Computed values

Calculations on O1-nickel(IV) oxide (relaxed from P-3m1) with r2SCAN+rVV10 yield a mean atomic volume of 9.6 A^3/atom. With r2SCAN meta-GGA, we obtain for MnGe2 [No. 12] (remark: doubtful) a mean atomic volume of 14.5 A^3/atom. Calculations on TiAlCu3 [R3m] (R3m order with 50% unlike pairs) with DFT (PBEsol) yield a mean atomic volume of 13.3 A^3/atom. With DFT (PBEsol), we obtain for FeSi5 [I4/mcm] (-1% biaxial strain in the (001) plane) a mean atomic volume of 12.7 A^3/atom. Calculations on AuC2N3 [No. 63] with r2SCAN meta-GGA yield a mean atomic volume of 14.3 A^3/atom. Calculations on Cu2PbSeS2 [No. 9] with DFT (PBEsol) yield a mean atomic volume of 21.6 A^3/atom. With r2SCAN meta-GGA, we obtain for BeHg3STe3 [Amm2] a mean atomic volume of 29.6 A^3/atom. Calculations on silicon tetrahydride (SiH4) [No. 217] with HSE06+D3 (remark: doubtful: two programs disagree under rVV10) yield a mean atomic volume of 14.1 A^3/atom. With PET-OMat-S (machine-learned potential), we obtain for Mn2Co4AlGe [No. 123] a mean atomic volume of 11.6 A^3/atom. Calculations on MoCr2InB4 [No. 47] with r2SCAN meta-GGA yield a mean atomic volume of 10.0 A^3/atom. Experimentally, C2N2Se3 (Pnma) has a volume of 21.99 Å³/atom (diffraction). With r2SCAN+D3(BJ), we obtain for C2N2Se3 [Pnma] a mean atomic volume of 21.1 A^3/atom. With LAK, we obtain for La2CrIr3P4 [No. 115] a mean atomic volume of 17.6 A^3/atom. Calculations on LaAu2CdGa2 [P-3m1] with DFT (PBEsol) yield a mean atomic volume of 20.5 A^3/atom. With r2SCAN meta-GGA, we obtain for Ta2TiNb12 [No. 87] (-2.25% uniaxial deformation along [001]) a mean atomic volume of 17.8 A^3/atom. Calculations on BeCd6S7 [R3] with HSE06 hybrid DFT yield a mean atomic volume of 23.5 A^3/atom. With rev-vdW-DF2, we obtain for AsOFCl2 [P21/c] (at 1 GPa) a mean atomic volume of 21.1 A^3/atom. With r2SCAN meta-GGA, we obtain for Rh2RuAl4 [R3m] (+2% biaxial strain in the (0001) plane) a mean atomic volume of 14.8 A^3/atom. Calculations on CdHgZn2S3Se [No. 8] with PET-OMat-S (machine-learned potential) yield a mean atomic volume of 24.1 A^3/atom. With r2SCAN meta-GGA, we obtain for Ti2CoPd [No. 123] a mean atomic volume of 14.1 A^3/atom. With DFT-LDA, we obtain for MoAl4 [No. 87] a mean atomic volume of 14.8 A^3/atom. Calculations on CaLiBi [No. 194] with DFT (PBEsol) yield a mean atomic volume of 25.2 A^3/atom. With DFT (PBEsol), we obtain for Fe3Ni [No. 10] a mean atomic volume of 11.1 A^3/atom. Calculations on TaW7 [No. 123] (under biaxial strain of +1% in the (100) plane) with GFN1-xTB (tight binding) yield a mean atomic volume of 16.8 A^3/atom. In the lab, BaNb2O6 (P21/c) shows a volume of 13.86 Å³/atom (diffraction). Calculations on barium metaniobate (BaNb2O6) [No. 51] with r2SCAN meta-GGA yield a mean atomic volume of 14.1 A^3/atom.